Calculations on the (001) surface of PtSn4 in Ccce (9.6 Å film) with PBEsol yield a density of states within about 0.2 eV of the Fermi energy of 0.552 states/eV per atom. Calculations on a lithium dopant on a cadmium site (Li_Cd) in CaCd2P2 in P-3m1 (sublattice concentration 1/12) with r2SCAN yield a calculated max. energy gap near E_F of 1.473 eV and a calculated gap between the highest occupied and lowest unoccupied levels of 0.000 eV. In experiments on undoped CaCd2P2 (P-3m1), the band gap is 1.58 eV (powder, photoluminescence).